Simulation summary

- triclinic NaMnO2 [#2], (001) biaxial strain, ε = -3%: DFT (PBEsol) calculated band gap 1.05 eV
- tetragonal Sr2ZnN2 [#139]: DFT-LDA calculated band gap 0.78 eV
- trigonal Sc2TeSe [#156], (0001) biaxial strain, ε = -0.8%: vdW-DF2 calculated band gap 0.00 eV
- monoclinic HfZrO4 [#7], ε_[010] = -2%, uniaxial: DFT (PBE) calculated band gap 3.96 eV
- cubic CsTlCl3 [#225], ε_[111] = -2%, uniaxial: HSE06@PBE calculated band gap 1.64 eV; vs experiment: unstrained CsTlCl3 (perovskite): optical gap = 2.5 eV (approximate)
- AlCl3 [Cmcm]: HSE06@PBE calculated band gap 4.37 eV
- orthorhombic TiSi2O6 [#21]: r2SCAN meta-GGA calculated band gap 4.74 eV
- monoclinic YScSi2O7 [#5]: HSE06 hybrid DFT calculated band gap 6.81 eV
- rhombohedral SnMgSTe [#160]: GW (G₀W₀@PBE) calculated band gap 0.46 eV
- trigonal Ga4Te2SeS [#156], ε_[11-20] = -2.4%, uniaxial: DFT-LDA calculated band gap 0.00 eV
- tetragonal HfCrFe2 [#123], ε_[001] = -2.4%, uniaxial: DFT-LDA calculated band gap 0.00 eV
- monoclinic AlB2N3 [#12]: r2SCAN+rVV10 calculated band gap 3.37 eV
- hexagonal ZrTiN2 [#187], (0001) biaxial strain, ε = -0.75%: DFT-LDA calculated band gap 0.00 eV
- rhombohedral ScBi2GaO6 [#146], ε_[0001] = -1.5%, uniaxial: GLLB-SC calculated band gap 5.14 eV
- rhombohedral AgLiCl2 [#166], [0001] axis strained by +1%, remaining dimensions unchanged: DFT (PBEsol) calculated band gap 2.41 eV
- monoclinic Ti4W3IrSi8 [#6]: r2SCAN meta-GGA calculated band gap 0.00 eV
- RbKO [P4/nmm]: HSE06 hybrid DFT calculated band gap 2.81 eV
- monoclinic MgZn3O4 [#6], at a pressure of 8 GPa: GW (G₀W₀@PBE) calculated band gap 2.67 eV; vs experiment: MgZn3O4 (alloy, P63mc): band gap = 3.83 eV (film, optical absorption)
- o-HfO2 [#29], ε_[010] = -1.6%, uniaxial: HSE06@PBE calculated band gap 6.34 eV; vs experiment: unstrained HfO2 (phase not stated): band gap = 5.5 eV (approximate)
- Mo4Se5S3 [Cm]: HSE06@PBE calculated band gap 1.33 eV
- β-CuCl, (0001) biaxial strain, ε = -0.5%: GW (G₀W₀@LDA) calculated band gap 1.57 eV; vs experiment: unstrained CuCl (γ, cubic): band gap = 3.4 eV (direct, at low temperature)
- tetragonal CsPbI3 [#140], ε_[100] = +3.6%, uniaxial: AM05 calculated band gap 1.53 eV
- trigonal HfSn3Se8 [#164]: rev-vdW-DF2 calculated band gap 0.00 eV
- orthorhombic Lu2CoRu5B4 [#65], (010) biaxial strain, ε = -1%: DFT (PBEsol) calculated band gap 0.00 eV